Formula, Space group, Case, Functional, Remark, Result, expt.
cubic SrSnO3, Pm-3m, -, GLLB-SC, -, CBM effective mass 0.24 m0, -
PtInSn, I-4m2, -, PET-OMat-S (machine-learned potential), -, ΔE relative to the Pmmn configuration -9.522 meV atom⁻¹, -
CdMgSSe, "P3m1, no. 156", +0.5% biaxial strain in the (11-20) plane, PBEsol, -, CBM effective mass 0.16 m0, -
MgZn₃S₂Se₂, "Amm2, no. 38", -, SevenNet-0 (machine-learned potential), -, V/N 22.6 Å³/atom, -
Pb2ZrTiO6, P4mm, -1.2% biaxial strain in the (001) plane, CHGNet 0.3.0 (machine-learned potential), doubtful: it relaxed to a cell whose proportions differ from the given one's by over 8%, V/N 15.1 Å³/atom, -
ZrGeO4, I41/a, +0.75% uniaxial strain along [001], PBEsol, -, ⟨ε_⊥⟩ -0.172 %, -
Nb3Mn3Al2, R3m, -, PET-OMat-S (machine-learned potential), without LO-TO splitting, ω_max(Γ) 333 1/cm, -
ScNbAs₂Cl₂, "P-6m2, no. 187", -, WC, -, DOS within ~0.2 eV of E_F 0.648 states/eV per atom, -
ZrWN2, P-3m1, -, SevenNet-l3i5 (machine-learned potential), -, lowest ω_opt(Γ) (< 0 if imaginary) 76.33 1/cm, -
Ta3CN2, Amm2, +0.5% biaxial strain in the (010) plane, PBEsol, -, unit-cell edge length a 2.926 angstrom; cell length b 9.123 angstrom; unit-cell parameter c 5.197 angstrom; crystallographic density D_x 13.95 g/cm^3; average nearest-neighbor distance ⟨d_NN⟩ 2.090 angstrom; minimum first-shell distance around N 2.036 angstrom, -
RhCuAl₄, "I422, no. 97", +1% uniaxial strain along [110], PBE, -, unit-cell edge length a 6.059 angstrom; unit-cell parameter c 5.045 angstrom; crystallographic density D_x 4.920 g/cm^3; average nearest-neighbor distance ⟨d_NN⟩ 2.571 angstrom; minimum first-shell distance around Rh 2.523 angstrom; d_max from Rh to its first coordination shell 2.603 angstrom, -
rock-salt ZrN, "Fm-3m, no. 225", -, PBE, -, C44 119.6 GPa; ν (Hill average) 0.251; polycrystalline longitudinal elastic wave velocity v_l 7.937 km/s; S-wave velocity of the polycrystalline material 4.576 km/s; elastic Debye temperature θ_D 656.0 K, "C44 = 138 GPa (295 K, neutron scattering), Poisson's ratio = 0.26, Debye temperature = 515 K (calorimetric)"
half-Heusler ZrNiSn, F-43m, +1% biaxial strain in the (001) plane, LDA, -, V/N 18.3 Å³/atom, unstrained ZrNiSn (F-43m): volume = 18.91 Å³/atom (diffraction)
TiSiO₄, "F-43m, no. 216", -, PBE, -, V/N 20.9 Å³/atom, -
NaLiTa₂O₆, "R3, no. 146", -, PBE, without LO-TO splitting, ω_max(Γ) 905 1/cm, -
CdIn₂S₄, "Aem2, no. 39", -, PET-OMat-S (machine-learned potential), -, ΔE_f -0.59 eV per atom, -
Ga₄N₃P, "P-43m, no. 215", -, PBEsol, -, lowest ω_opt(Γ) (< 0 if imaginary) 148.9 1/cm, -
IrPdSi₂, "Pmn2₁, no. 31", -3% biaxial strain in the (001) plane, r2SCAN, -, DOS within ~0.2 eV of E_F 0.165 states/eV per atom; strain-induced change in total energy 31.07 meV atom⁻¹; mean in-plane normal stress in the tension-positive convention -11.85 GPa, -
LaMgSi, "I4₁md, no. 109", -, MACE-MPA-0 (machine-learned potential), -, C44 31.87 GPa; ν (Hill average) 0.267; polycrystalline longitudinal elastic wave velocity v_l 4.943 km/s; S-wave velocity of the polycrystalline material 2.789 km/s; elastic Debye temperature θ_D 314.1 K, -
HfCo₃B₂, "P6/mmm, no. 191", -, LAK, doubtful, DOS within ~0.2 eV of E_F 0.346 states/eV per atom, -
AuSn₂Sb₂, "C2/c, no. 15", -, PBEsol, -, unit-cell edge length a 12.00 angstrom; cell length b 6.420 angstrom; unit-cell parameter c 6.624 angstrom; crystallographic density D_x 8.969 g/cm^3; average nearest-neighbor distance ⟨d_NN⟩ 2.844 angstrom; lattice parameter β (conventional cell) 100.4 degrees, -
Ag₂HgI₄, "I-4, no. 82", -, r2SCAN, -, ΔE_f -0.47 eV per atom, -
In₂GaAlO₆, "P-6m2, no. 187", -2% biaxial strain in the (11-20) plane, PBEsol, -, unit-cell edge length a 3.262 angstrom; unit-cell parameter c 11.74 angstrom; crystallographic density D_x 6.349 g/cm^3; average nearest-neighbor distance ⟨d_NN⟩ 1.940 angstrom; minimum first-shell distance around In 2.151 angstrom; d_max from In to its first coordination shell 2.181 angstrom, -
Li8SiGeO8, Amm2, +1.6% uniaxial strain along [010], PBE, -, CBM effective mass 0.63 m0, -
Sc₂InAlN₄, "Pmmm, no. 47", at 20 GPa, LDA, -, V/N 9.8 Å³/atom, -
Sc₂Zr₂O₇, "Fd-3m, no. 227", -, SevenNet-0 (machine-learned potential), without LO-TO splitting, ω_max(Γ) 789 1/cm, -
VSn₃S₆Se₂, "P2/m, no. 10", -0.8% biaxial strain in the (001) plane, PBE+D3(BJ), -, magnetic moment 0.06 μ_B/atom, -
Sn₃SSe₅, -, sheet, GLLB-SC, doubtful, CBM effective mass 0.34 m0, -
LiHgP, "F-43m, no. 216", +1% biaxial strain in the (111) plane, PBE, "doubtful: the k-mesh, or the interpolation on it, may be too coarse; without LO-TO splitting", ω_max(Γ) 240 1/cm, -
TaMoCo₆, "P4/mmm, no. 123", -, EAM (force field), -, V/N 12.3 Å³/atom, -
GeBi2P2I2, R-3m, -, rev-vdW-DF2, -, V/N 28.6 Å³/atom, -
HfAlN, P31m, -, MACE-MPA-0 (machine-learned potential), -, V/N 13.0 Å³/atom, -